{"formula": "Sr2CdAg4Ga3", "sg": "P-4m2", "xc": "GGA-PBEsol", "average volume per atom [Å³/atom]": 21.9}
{"formula": "orthorhombic Ta5VFeIr", "sg": "Pmm2", "xc": "HSE", "average volume per atom [Å³/atom]": 15.9}
{"formula": "tetragonal Sr2TeS", "sg": "P4/mmm", "xc": "GGA-PBEsol", "average volume per atom [Å³/atom]": 31.7}
{"formula": "orthorhombic MgY2", "sg": "Cmcm", "xc": "PET-OMAD-S (machine-learned potential)", "average volume per atom [Å³/atom]": 28.1}
{"formula": "triclinic AlGa3P4S12Se4", "sg": "P1", "xc": "PET-MAD-S 1.6+D3(BJ) (machine-learned potential)", "average volume per atom [Å³/atom]": 23.1}
{"formula": "tetragonal Zr4Mn", "sg": "I4/m", "xc": "GGA-PBEsol", "average volume per atom [Å³/atom]": 19.5}
{"formula": "orthorhombic MgHgZn6S4Se4", "sg": "Fmm2", "xc": "GGA-PBEsol", "average volume per atom [Å³/atom]": 21.9}
{"formula": "rhombohedral K2Na2HgAs2", "sg": "R-3m", "xc": "r²SCAN+D3(BJ)-ATM", "average volume per atom [Å³/atom]": 32.6}
{"formula": "tetragonal InSn3Se4", "sg": "P4/mmm", "xc": "GGA-PBEsol", "average volume per atom [Å³/atom]": 25.9}
{"formula": "SnGe3RuP4", "sg": "P1", "xc": "PET-OMat-S (machine-learned potential)", "average volume per atom [Å³/atom]": 19.6}
{"formula": "scheelite-type CaMoO4", "sg": "I41/a", "xc": "CHGNet 0.3.0 (machine-learned potential)", "average volume per atom [Å³/atom]": 13.6, "experimental value": "volume 12.99 Å³/atom (298 K, diffraction)"}
{"formula": "rhombohedral CsLaS2", "sg": "R-3m", "xc": "GGA-PBEsol", "average volume per atom [Å³/atom]": 31.5}
{"formula": "rhombohedral Ag7In6", "sg": "R-3m", "xc": "r²SCAN", "average volume per atom [Å³/atom]": 20.7}
{"formula": "ScSnO2", "sg": "R-3m", "xc": "r²SCAN", "average volume per atom [Å³/atom]": 14.9}
{"formula": "trigonal RbLiSnBr6", "sg": "P312", "xc": "SevenNet-l3i5+D3(BJ) (machine-learned potential)", "average volume per atom [Å³/atom]": 33.6}
{"formula": "monoclinic Ge6TeSeS4", "sg": "Cm", "xc": "rev-vdW-DF2", "average volume per atom [Å³/atom]": 23.3}
{"formula": "rhombohedral LiAuBr2", "sg": "R-3m", "xc": "r²SCAN", "average volume per atom [Å³/atom]": 26.1}
{"formula": "triclinic Ti4Ir3", "sg": "P-1", "xc": "MACE-MPA-0 (machine-learned potential)", "remark": "doubtful", "average volume per atom [Å³/atom]": 15.1}
{"formula": "cubic Mg3CdIr4Rh4Al4", "sg": "P-43m", "xc": "PET-OMat-S (machine-learned potential)", "average volume per atom [Å³/atom]": 14.5}
{"formula": "rhombohedral Co2Al3", "sg": "R-3m", "xc": "r²SCAN", "average volume per atom [Å³/atom]": 12.9}
{"formula": "rhombohedral MoRu3Ge4", "sg": "R3", "xc": "r²SCAN", "average volume per atom [Å³/atom]": 14.6}
{"formula": "rhombohedral YTiO3", "sg": "R3c", "xc": "MACE-MPA-0 (machine-learned potential)", "average volume per atom [Å³/atom]": 12.1, "experimental value": "YTiO3 (Pnma): volume 11.47 Å³/atom (127 K, diffraction)"}
{"formula": "zinc-blende FeN", "xc": "r²SCAN", "average volume per atom [Å³/atom]": 9.3, "experimental value": "volume 9.99 Å³/atom (diffraction)"}
{"formula": "tetragonal LaSb2O4Cl", "sg": "P4/mmm", "xc": "GGA-PBEsol", "average volume per atom [Å³/atom]": 16.2}
{"formula": "orthorhombic CoPtNi3Cu2Al7", "sg": "Amm2", "xc": "GGA-PBEsol", "average volume per atom [Å³/atom]": 12.4}
{"formula": "orthorhombic Ag4InSnSb2", "sg": "Pmm2", "xc": "PET-MAD-S 1.6 (machine-learned potential)", "average volume per atom [Å³/atom]": 22.6}
{"formula": "monoclinic MgGaAs", "sg": "C2", "xc": "r²SCAN", "average volume per atom [Å³/atom]": 22.4}
{"formula": "tetragonal VTaNbC3", "sg": "I4mm", "xc": "r²SCAN", "average volume per atom [Å³/atom]": 10.6}
{"formula": "half-Heusler HfIrAs", "sg": "F-43m", "xc": "PET-OMat-S+D3(BJ) (machine-learned potential)", "average volume per atom [Å³/atom]": 18.7}
{"formula": "trigonal Y2ZnGa3", "sg": "P3m1", "xc": "GGA-PBEsol", "average volume per atom [Å³/atom]": 19.4}
{"formula": "monoclinic Ba2GeP2", "sg": "P21/c", "xc": "GGA-PBEsol", "average volume per atom [Å³/atom]": 28.8}
{"formula": "K4Cd2PbSn", "sg": "Amm2", "xc": "r²SCAN", "average volume per atom [Å³/atom]": 37.9}